* FeSi-type ruthenium monosilicide (space group P213): GGA-PBE atomic volume 13.3 A^3/atom
* AlWMo (space group Imm2): PET-OMat-S (machine-learned potential) atomic volume 15.7 A^3/atom
* MgVPI (space group P4/mmm): PET-OMat-S (machine-learned potential) atomic volume 21.5 A^3/atom
* Hf4CN (space group P2/c): SevenNet-0 (machine-learned potential) atomic volume 16.4 A^3/atom
* tin (Sn) (space group Pm-3m): GFN1-xTB (tight binding) atomic volume 24.4 A^3/atom [experiment: Sn (I41/amd): volume = 27.05 Å³/atom (diffraction)]
* In4NPAs2 (space group Pm), uniaxial strain ∥ [010]: +2.4%: PBEsol+D3 atomic volume 24.0 A^3/atom
* Ba2ZrSnO6 (space group Fm-3m), 6 GPa: GGA-PBEsol atomic volume 13.9 A^3/atom
* BaSrZr2O6 (space group Amm2): PET-MAD-S 1.6+D3(BJ) (machine-learned potential) atomic volume 14.3 A^3/atom
* SnGeTi2O8 (space group Pmmm), +0.8% uniaxial strain along [001]: MACE-MPA-0 (machine-learned potential) atomic volume 11.0 A^3/atom
* PbAl2ZrO6 (space group I-42m): r²SCAN atomic volume 10.3 A^3/atom
* ScInN2 (space group R-3m): GGA-PBEsol atomic volume 12.0 A^3/atom
* RbAu3NI (space group P3m1): GGA-PBEsol atomic volume 28.3 A^3/atom